Calculated properties

Calculations on CsNaCl2 (Cmcm) with PBE0@PBE yield a calculated smallest direct gap of 6.914 eV.

With PBE, we obtain for As1 H1 Sr2 (#123) (-1% biaxial strain in the (001) plane) a volume of 26.2 Å³/atom.

With MACE-MPA-0 (machine-learned potential), we obtain for Hf2 In1 Li1 O6 (#146) (-1% uniaxial strain along [0001]) a volume of 12.5 Å³/atom.

With PBEsol, we obtain for C1 Mo1 N1 Ru1 (#156) a formation energy of -0.02 eV/atom.

With PBEsol, we obtain for Cu1 Ga1 O4 Si1 (#24) (at 3 GPa) a volume of 11.0 Å³/atom.

Calculations on Hf1 N5 Nb2 Zr2 (#160) with PBE yield a density of states within about 0.2 eV of the Fermi level of 0.362 states/eV per atom.

Calculations on C5 Si4 Sn1 (#82) with SevenNet-l3i5 (machine-learned potential) (remark: without LO-TO splitting) yield a highest zone-center phonon of 745 cm-1.

Calculations on Al1 Ga1 P2 (#156) (+0.75% uniaxial strain along [11-20]) with PBE yield a lattice constant a of 3.884 Å, a lattice constant c of 12.76 Å, a density of 3.145 g/cm³, a mean distance to the nearest neighbour of 2.381 Å, a shortest distance from Al to its first shell of neighbours of 2.379 Å and a longest distance from Al to its first shell of neighbours of 2.391 Å.

With r2SCAN, we obtain for Al2 Cd1 Ga2 Mg1 O8 (#44) (-2% uniaxial strain along [100]) a calculated band gap of 3.45 eV.

Calculations on Fe1 Mn1 Ni1 Pt1 (#47) (+6.75% shear strain between [100] and [010]) with SCAN yield a density of states within about 0.4 eV of the Fermi level of 0.623 states/eV per atom and a largest spin moment on one atom of 3.646 μB.

With PBEsol, we obtain for As2 Ga1 In1 (#8) (-3% biaxial strain in the (001) plane) a lattice constant a of 17.52 Å, a lattice constant b of 4.027 Å, a lattice constant c of 8.502 Å, a density of 5.701 g/cm³, a mean distance to the nearest neighbour of 2.468 Å and a shortest distance from In to its first shell of neighbours of 2.560 Å.

Calculations on Gd1 O3 Y1 (#156) with PBE yield a largest spin moment on one atom of 6.879 μB.

Calculations on O1 Os1 Sn1 (#31) with PBEsol yield a lattice constant a of 2.893 Å, a lattice constant b of 5.132 Å, a lattice constant c of 6.284 Å, a density of 11.56 g/cm³, a mean distance to the nearest neighbour of 2.111 Å and a shortest distance from O to its first shell of neighbours of 2.057 Å.

Calculations on Pt3 S1 Se7 Ti1 (#6) with PBE+D3(BJ) yield a volume of 20.2 Å³/atom.

With PET-OMat-S+D3(BJ) (machine-learned potential), we obtain for ZnSnN2 (zinc tin nitride) (#160) a volume of 13.7 Å³/atom.

With PBE, we obtain for Al13 Os4 (#12) a volume of 15.5 Å³/atom.

With PET-OMAD-S (machine-learned potential), we obtain for B4 magnesium sulfide a bulk modulus of 55 GPa. Measurements on MgS (Fm-3m) find a bulk modulus of 78.9 GPa (powder, high-pressure equation of state).

With LDA, we obtain for Ga2 Ge2 Te5 (#8) a calculated band gap of 0.00 eV.

With GFN1-xTB (tight binding), we obtain for S1 Se1 W1 (#6) (-2.4% biaxial strain in the (001) plane) an energy relative to the unstrained cell of 14.78 meV/atom and a mean in-plane stress, positive in tension of -5.788 GPa.

Calculations on ZrVCSi (R3m) with AM05 yield a density of states within about 0.2 eV of the Fermi level of 0.759 states/eV per atom, a mean Fermi velocity of 2.647 10⁵ m/s, a spin polarisation near the Fermi level of -4.79 % and a largest spin moment on one atom of 0.270 μB.

Calculations on Rb4Cu3VF12 (I4/mmm) with r2SCAN yield a largest spin moment on one atom of 1.860 μB.

Calculations on TlGaSe2 (I222) (+3% uniaxial strain along [010]) with PET-OMat-S (machine-learned potential) yield a volume of 28.0 Å³/atom. In experiments on unstrained TlGaSe2 (I4/mcm), the volume is 26.01 Å³/atom (diffraction).

Calculations on GeSi3C3Sn (Cm) with PET-OMAD-S (machine-learned potential) yield an elastic Debye temperature of 603.5 K.

Calculations on CaF2-type platinum dialuminide with PBE (remark: without LO-TO splitting) yield a highest zone-center phonon of 287 cm-1.

With PBEsol, we obtain for rock-salt CoO (Fm-3m) (remark: not the ground state) a lattice constant a of 4.178 Å, a density of 6.824 g/cm³ and a mean distance to the nearest neighbour of 2.089 Å. As measured, it has a = 4.26 Å (experimental column of Table I) and a density of 6.5 g/cm³ (298 K).

With PBE, we obtain for Cd4CCl4 (I4/mmm) an electron effective mass of 0.12 m_e.

Calculations on Re1 S8 W3 (#187) (at 4.5 GPa) with r2SCAN+rVV10 yield a calculated band gap of 0.00 eV.

Calculations on Cu1 La1 S1 Te1 (#14) (-0.75% biaxial strain in the (010) plane) with PBE+D3 yield an electron effective mass of 0.26 m_e.

Calculations on Co1 Hf1 Pt6 (#123) with PBE yield a magnetic moment of 0.00 μB/atom.

With LDA, we obtain for N1 Ru1 W1 (#129) (+1.2% uniaxial strain along [100]) a calculated band gap of 0.00 eV.

With AM05, we obtain for RuIr (R-3m) a density of states within about 0.2 eV of the Fermi level of 0.930 states/eV per atom and a mean Fermi velocity of 6.775 10⁵ m/s.

With PBE, we obtain for Cr3SiO8 (Pmmm) (+1.6% uniaxial strain along [001]) a volume of 9.4 Å³/atom.